According to r2SCAN, GaIn3AlN5 (space group R3m) has a V/N of 13.7 A^3/atom. According to rVV10, rhombohedral Bi2 Ge1 Te4 (space group R3̄m) (biaxial ε_∥ = +2%, (101̄0) plane) has a V/N of 34.8 A^3/atom. Experiment gives unstrained Bi2 Ge1 Te4 (R-3m) a volume of 29.61 Å³/atom (diffraction). According to r²SCAN+rVV10, lithium niobate-type MgTiO₃ has a V/N of 10.1 A^3/atom. As measured, MgTiO3 (R-3) has a volume of 10.25 Å³/atom (diffraction). At the PBEsol level, trigonal Ga1 Hf2 Ni4 Zn1 (space group P3̄1m) shows a V/N of 13.8 A^3/atom. At the PBEsol level, trigonal Co6 Ge3 Ni2 Si1 (space group P3m1) shows a V/N of 11.0 A^3/atom. At the PBEsol level, rhombohedral Rh (space group R3̄m) shows a V/N of 13.5 A^3/atom. In experiments on Rh (Fm-3m), the volume is 13.75 Å³/atom (diffraction). At the MACE-MPA-0+D3(BJ) (machine-learned potential) level, orthorhombic Ag1 C4 N3 (space group Ima2) (biaxial ε_∥ = +0.8%, (010) plane) shows a V/N of 15.0 A^3/atom. According to MS2, trigonal Pb1 Sr5 Te6 (space group P3̄1m) has a V/N of 37.4 A^3/atom. At the PBEsol level, tetragonal Ag1 Fe2 In3 (space group P4/mmm) shows a V/N of 16.7 A^3/atom. According to PET-OMat-S (machine-learned potential), monoclinic C₄H₁₄I₂CoN₂O₆ (space group P2₁/c) has a V/N of 12.9 A^3/atom. According to r²SCAN+D3(BJ), C30H20 (space group P-1) (remark: doubtful: the cell isn't fully relaxed) has a V/N of 9.6 A^3/atom. At the r2SCAN level, orthorhombic Ga1 In1 Na2 Te4 (space group Fmm2) shows a V/N of 36.1 A^3/atom.